DFT results

Crystal  Space group  Case  experiment  Theory  Remark  Result
trigonal Mo7RuN8  P-3m1  (0001)-plane biaxial strain: -1.5%, cell clamped out of plane  -  r2SCAN  -  computed electronic band gap 0.00 eV
Hf2TiGeO8  P2  +1.5% uniaxial strain along [001]  -  r2SCAN  -  V/N 12.4 Å³ per atom
tetragonal CaSrSn2O6  P4/mmm  -  -  r2SCAN  -  heat of formation -2.42 eV/atom
orthorhombic CsPbI2Br  Pmmm  relaxed from Pmmm  -  MACE-MPA-0 (machine-learned potential)  -  heat of formation -1.23 eV/atom
rhombohedral Sn3Ge3N8  R-3m  -  -  PET-OMAD-S (machine-learned potential)  -  heat of formation 0.03 eV/atom
monoclinic MnMoGe2  P2_1  (001) in-plane biaxial strain of +2%  -  LDA  -  magnetic moment per atom 0.59 μB per atom
trigonal NdTaFe4  P-3m1  -  -  PBE  -  heat of formation 0.01 eV/atom
monoclinic Co2InSb  P2_1  -  -  LDA  doubtful: the average over energy may be far from the value at the Fermi level itself, and can even change the other way  DOS near EF (about ±0.2 eV) 0.629 states/eV per atom
GeSi7  R3  -  -  PBEsol  -  DOS near EF (about ±0.2 eV) 0.126 states/eV per atom
tetragonal Pb2CoZnS4  P4/mmm  under an applied pressure of 1 GPa  -  PET-OMat-S (machine-learned potential)  -  V/N 25.0 Å³ per atom
triclinic HfTi5N6  P-1  (100) in-plane biaxial strain of +2.4%  -  r2SCAN  -  V/N 10.3 Å³ per atom
monoclinic LaLuTaNbO8  P2  (010) in-plane biaxial strain of -2%  -  LAK  -  computed electronic band gap 4.08 eV
Ge2S3Se  -  2D sheet  -  PBE  doubtful  valence band maximum below the vacuum level 6.13 eV
orthorhombic TiZr2O6  Immm  -  -  PBEsol  -  computed electronic band gap 1.84 eV
LaAlO3  P21/m  -  -  PBEsol  -  electron effective mass m* 0.55 mₑ
orthorhombic NaIO2F2  Cmcm  (010) in-plane biaxial strain of -1.2%  -  PBEsol  without LO-TO splitting  maximum zone-center phonon frequency (no LO-TO splitting) 827 cm^-1
trigonal Ag4Ga4SSe7  P3m1  under an applied pressure of 2 GPa  -  AM05  -  DOS near EF (about ±0.4 eV) 0.521 states/eV per atom
orthorhombic ZrTi3O8  C222  -  -  GW (G₀W₀@PBE)  -  computed min. direct gap 3.685 eV
Ga4AlAs4Sb  Imm2  -2.4% uniaxial strain along [001]  -  GFN1-xTB (tight binding)  -  strain energy 1.968 meV atom⁻¹; tension-positive uniaxial stress -1.042 GPa
trigonal Cu2CdSnO4  P-3m1  -  -  PBEsol+U  -  magnetic moment per atom 0.08 μB per atom
Au3CuNi2Sn2  Amm2  -  -  r2SCAN  -  DOS near EF (about ±0.2 eV) 0.451 states/eV per atom
h-scandium nitride  -  -  ScN (Fm-3m): volume = 10.94 Å³/atom (diffraction)  PBEsol  -  V/N 13.1 Å³ per atom
orthorhombic Sn3MoSe8  Pmm2  -  -  LAK  doubtful: it includes the strain energy of another functional's geometry  heat of formation -0.08 eV/atom
3R-MoS2  R3m  at 1 GPa  -  GFN1-xTB (tight binding)  doubtful: it relaxed to a cell whose proportions differ from the given one's by over 8%  computed electronic band gap 1.09 eV